Computed values

Q: What does DFT-r2SCAN give for Pt18Fe4CrV [#139] (biaxially strained by -0.8% in the (001) plane) (remark: not the ground state)?
A: The volume is 14.6 Å³/atom.

Q: What does DFT-r2SCAN give for Pt7Ir2 [#162]?
A: The density is 21.47 g/cm³, the mean distance to the nearest neighbour is 2.751 Å, the lattice constant a is 4.804 Å, the lattice constant c is 6.772 Å and the mean distance from the Ir site to its 12 nearest neighbours is 2.762 Å.

Q: What does DFT-r2SCAN give for PbCoNb [#189]?
A: The magnetic moment is 0.38 μB/atom.

Task: estimate the DFT-PBEsol result for VTiO4 [#26].
Answer: volume 16.0 Å³/atom

Q: What does MACE-MPA-0 (machine-learned potential) give for FeCuCaP2 [#119] (remark: not the ground state; without LO-TO splitting)?
A: The highest zone-center phonon is 292 cm-1.

Task: estimate the DFT-HSE06 result for CaTlO6I [P312].
Answer: calculated band gap 3.36 eV

Task: estimate the HISS result for Mn2GeCl6 [#12] (constrained to the Mn2GeBr6 lattice).
Answer: calculated band gap 4.68 eV

Task: estimate the DFT (LDA) result for NbPd2 [Immm] (at 12 GPa).
Answer: density of states within about 0.2 eV of the Fermi level 0.586 states/eV per atom and mean Fermi velocity 5.809 10⁵ m/s

Q: What does DFT-r2SCAN give for CdPb2S3 [#71] (remark: doubtful)?
A: The electron effective mass is 0.21 m_e.

Q: What does rev-vdW-DF2 give for GeSb4Se7 [#164] (at a pressure of 8 GPa)?
A: The volume is 23.1 Å³/atom.

Q: What does DFT-r2SCAN give for NiAl3 [P63/mmc] (on the lattice of IrAl3)?
A: The density of states within about 0.2 eV of the Fermi level is 0.501 states/eV per atom.

Task: estimate the DFT-HSE06 result for Sc3Ag3VTe8 [R-3m].
Answer: volume 27.8 Å³/atom

Q: What does r²SCAN0 give for In2Ga2PSb3 [P3m1] (at 2 GPa) (remark: doubtful)?
A: The calculated band gap is 0.47 eV.

Task: estimate the DFT (LDA) result for GaInBa2O5 [#8] (biaxially strained by -0.5% in the (001) plane).
Answer: hole mass (harmonic mean over directions) 3.184 m_e

Q: What does DFT-r2SCAN give for B20 CrGe [P213] (+1.5% uniaxial strain along [111]) (remark: doubtful)?
A: The volume is 14.0 Å³/atom.

Task: estimate the optB86b-vdW result for chalcopyrite ZnSiP2 [I-42d] (-2.4% biaxial strain in the (110) plane, other dimensions held).
Answer: calculated smallest direct gap 1.070 eV
In the lab, unstrained ZnSiP2 (chalcopyrite, I-42d) shows a smallest direct gap of 2.96 eV (298 K, at Gamma).

Q: What does DFT-PBEsol give for Sn7Si2C3 [#156] (at a pressure of 2 GPa)?
A: The volume is 19.9 Å³/atom.

Q: What does DFT-PBEsol give for Hf9Mg2CaO3 [#164]?
A: The formation energy is -0.91 eV/atom.

Q: What does TM give for VMo5Ge2 [P-4m2]?
A: The formation energy is -0.32 eV/atom.

Q: What does DFT-PBEsol give for AgCoFeV [#47] (remark: doubtful)?
A: The density of states within about 0.2 eV of the Fermi level is 0.859 states/eV per atom, the mean Fermi velocity is 1.971 10⁵ m/s, the spin polarisation near the Fermi level is -85.21 %, the shear modulus (Hill average) is 97.44 GPa, the Young's modulus (Hill average) is 247.9 GPa and the largest spin moment on one atom is 1.776 μB.

Task: estimate the DFT (LDA) result for Co6Ta2B [#225] (FM state).
Answer: density of states within about 0.2 eV of the Fermi level 0.759 states/eV per atom

Task: estimate the DFT-r2SCAN result for Nb3TaAsP3 [#8] (biaxially strained by -1.5% in the (001) plane).
Answer: lattice constant a 11.81 Å, lattice constant b 3.304 Å, lattice constant c 6.830 Å, density 8.140 g/cm³, mean distance to the nearest neighbour 2.526 Å and shortest distance from Ta to its first shell of neighbours 2.511 Å

Task: estimate the DFT-r2SCAN result for Pt (uniaxially strained by -1.2% along [001]).
Answer: volume 15.3 Å³/atom
Experimentally, unstrained Pt (Fm-3m) has a volume of 15.09 Å³/atom (diffraction).

Task: estimate the evGW0@r²SCAN result for AlGa4In3As8 [#6].
Answer: onset of strong absorption (10 per μm) 2.591 eV, reflectance at 589 nm 31.58 %, refractive index at 589 nm 3.554, extinction coefficient at 589 nm 0.198, refractive index at 193 nm 1.736 and extinction coefficient at 193 nm 2.908

Task: estimate the DFT-PBEsol result for YSc4Mn5 [P4/mmm].
Answer: volume 17.0 Å³/atom

Task: estimate the DFT-PBEsol result for AlB2N2Sb [P3m1].
Answer: formation energy -0.03 eV/atom

Task: estimate the mTASK result for Mg5TeSe4 [Immm] (+1% biaxial strain in the (100) plane).
Answer: calculated smallest direct gap 3.100 eV

Task: estimate the DFT-r2SCAN result for NbCu3S4 [#121].
Answer: volume 18.7 Å³/atom
In the lab, NbCu3S4 (P-43m) shows a volume of 20.80 Å³/atom (294 K, diffraction).

Task: estimate the PET-OMat-S (machine-learned potential) result for AlMnSbS [#160] (remark: not the ground state).
Answer: volume 25.8 Å³/atom

Task: estimate the DFT-r2SCAN result for SnMg3Si2O8 [#12].
Answer: volume 12.0 Å³/atom

Q: What does r²SCAN+D3(BJ) give for Sn3Hf2S2Se8 [#156]?
A: The hole mass (harmonic mean over directions) is 0.304 m_e.

Q: What does DFT-PBEsol give for In2O2Te [#139] (constrained to the Bi2O2Te lattice)?
A: The density of states within about 0.2 eV of the Fermi level is 0.433 states/eV per atom, the elastic constant C11 is 77.78 GPa, the elastic constant C12 is 68.25 GPa, the elastic constant C13 is 8.04 GPa, the elastic constant C33 is 29.70 GPa and the elastic constant C44 is -49.10 GPa.